We ran r2SCAN+rVV10 on TiAl (P2/m) (remark: doubtful: it includes the strain energy of another functional's geometry) and found that its ΔHf is -0.36 eV atom⁻¹. Experimentally, TiAl (P4/mmm) has a formation enthalpy of -75 kJ/mol (298 K).
We ran CHGNet 0.3.0 (machine-learned potential) on cinnabar-phase cadmium telluride ((10-10) biaxial strain, ε = +1.5%) and found that its volume is 32.7 A^3/atom. When unstrained CdTe (F-43m) is measured, the volume is 34.01 Å³/atom (diffraction).
We ran rev-vdW-DF2 on ZrMoS4 (P2/m) and found that its average S-site bond length (3 nearest neighbors) is 2.495 angstrom.
We ran PBE on CdSrF4 (#123) and found that its static dielectric constant is 9.1.
When rock-salt TiN (Fm-3m) (-3% biaxial strain in the (001) plane) is calculated with GFN1-xTB (tight binding), the volume is 8.9 A^3/atom. As measured, unstrained TiN (Fm-3m) has a volume of 9.49 Å³/atom (diffraction).
When LiInO2 (I41/amd) (-2.4% biaxial strain in the (001) plane) is calculated with PET-OMat-S (machine-learned potential), the total energy per atom referenced to zero strain is 8.121 meV/atom and the mean in-plane stress (negative in compression) is -4.319 GPa.
When K2NiF4-type MnSr2O4 is calculated with WC, the max. atomic spin moment ms is 2.529 μ_B. In experiments on it, the ordered moment is 2.42 μB (K2NiF4 type, for Mn, along c, neutron diffraction).
When GeSSe (#5) (C2 ordering) is calculated with PBEsol, the conduction-band effective mass is 0.61 mₑ.
When Ni5PtMn2 (#123) is calculated with PBEsol, the volume is 11.5 A^3/atom.
When CdMgTe2 (#160) is calculated with PBE, the lattice parameter a is 4.635 angstrom, the unit cell dimension c is 22.64 angstrom, the ρ_calc is 4.635 g/cm^3 and the ⟨dNN⟩ is 2.827 angstrom.
When AlInP2 (#115) ((001) biaxial strain, ε = -1%) is calculated with PBEsol+D3, the theoretical electronic band gap is 1.48 eV. Measurements on In0.5Al0.5P (zincblende random alloy, F-43m) find a smallest direct gap of 2.6 eV (film, low-temperature optical absorption).
When Hf2Si4C3Ge3 (#156) is calculated with rev-vdW-DF2, the ΔHf is 0.11 eV atom⁻¹.